DFT results

| Crystal | Space group | experiment | Theory | Formation energy [eV per atom] |
|---|---|---|---|---|
| monoclinic Pt$_{3}$Si | - | Pt3Si (phase not stated): formation enthalpy = -210.9 kJ/mol, or -0.5464 eV/atom | DFT-r2SCAN | -0.5 |
| hexagonal HfMn$_{2}$ | P6$_{3}$/mmc, #194 | formation enthalpy = -61 kJ/mol (give or take 0.021, by direct synthesis calorimetry) | DFT-r2SCAN | -0.2 |
| orthorhombic K$_{2}$CuP | Cmcm, #63 | - | r2SCANh | -0.5 |
| orthorhombic Ba$_{2}$Sc$_{2}$O$_{5}$ | Pbam, #55 | - | r2SCAN+rVV10 | -3.5 |
| Ti3ZnO | Cmcm | - | DFT-r2SCAN | -1.3 |
| monoclinic KAs$_{2}$ | C2/m, #12 | KAs2 (phase not stated): formation enthalpy = -127.2 kJ/mol (298 K) | DFT-r2SCAN | -0.5 |
| Ni4Sb | I4/m | - | DFT-r2SCAN | -0.1 |
| monoclinic Mg$_{5}$VO$_{6}$ | C2/m, #12 | - | DFT-HSE06 | -2.7 |
| tetragonal Nb$_{4}$N$_{5}$ | I4/m, #87 | - | DFT-r2SCAN | -1.2 |
| monoclinic Ag$_{2}$HgSiTeS$_{3}$ | Cm, #8 | - | r2SCAN+rVV10 | -0.3 |
| KEu2Cl7 | P21/c | - | DFT-HSE06 | -2.1 |
| orthorhombic SrYScTe$_{4}$ | Pnma, #62 | - | r2SCAN+rVV10 | -1.7 |